HSE predicts that rutile-type MnF2 (r2SCAN+U relaxed structure) has a calculated direct band gap of 4.84 eV. Experimentally, it has a band gap of 9.0 eV (rutile).

HSEsol gives MnP-type CoP a cell parameter a of 4.981 Å, a unit cell dimension b of 3.189 Å and a lattice parameter c of 5.446 Å. As measured, CoP (Pnma) has a = 5.076, b = 3.281, c = 5.599 Å (diffraction, on the paper's own axes).

optB88-vdW predicts that β-FeSe (P4/nmm) has a compressional wave velocity v_p of 3.00 km s⁻¹, a transverse elastic wave velocity of 1.88 km s⁻¹ and a Θ_D of 216 K. In experiments on it, the Debye temperature is 200 K (roughly, from the speeds of sound, on a single crystal).

GGA-PBE gives orthorhombic BaV2O6·H2O (P212121) a cell volume per atom of 14 Å^3/atom.

B3LYP predicts that CoS2 (Pa-3) has a bulk modulus K of 61 GPa. In the lab, it shows a bulk modulus of 118.3 GPa (cattierite, single crystal, isothermal, linear P-V fit to 3.6 GPa, static compression).

mBJ gives orthorhombic ThBa3Se7 (Imm2) (cell and ions relaxed in r2SCAN+rVV10) a calculated band gap of 1.5 eV.

HSEsol gives monoclinic KClO3 (P21/m) a cell parameter a of 4.610 Å, a unit cell dimension b of 5.576 Å, a lattice parameter c of 7.009 Å and an interaxial angle β of 108.86 °. In the lab, it shows a = 4.657, b = 5.591, c = 7.099 Å (single crystal, single-crystal X-ray diffraction, on the paper's own axes).

HSE06+D3 predicts that cubic Laves phase Fe2Zr has a μ_spin(Zr) of 0.93 Bohr magnetons and a μ_spin(Fe) of 2.95 Bohr magnetons. Measurements on it find an ordered moment of 0.32 μB (for Zr, opposite to the moments of iron, at 4.2 K, by polarised neutron diffraction, on a single crystal) and an ordered moment of 2.11 μB (single crystal, for Fe, 4.2 K, polarized and unpolarized neutron diffraction).

BEEF-vdW, with its ensemble's spread gives monoclinic Cu2O5S (C2/m) a formation energy of -0.9 eV atom⁻¹. Measurements on it find a formation enthalpy of -917 kJ/mol (powder, 298.15 K, HCl solution calorimetry).

GGA-PBE predicts that tetragonal TiAg2Cs2S4 (P42/mcm) has a cell volume per atom of 29 Å^3/atom. In experiments on it, the volume is 27.35 Å³/atom (153 K, diffraction).

revPBE+D3 gives zinc-blende BP a bulk modulus K of 175 GPa. As measured, BP (F-43m) has a bulk modulus of 173 GPa.

rev-vdW-DF2 gives orthorhombic PdI2O6 (Pbca) a cell parameter a of 5.771 Å, a unit cell dimension b of 6.003 Å and a lattice parameter c of 15.154 Å. As measured, it has a = 5.839, b = 6.037, c = 15.071 Å (293 K, diffraction, on the paper's own axes).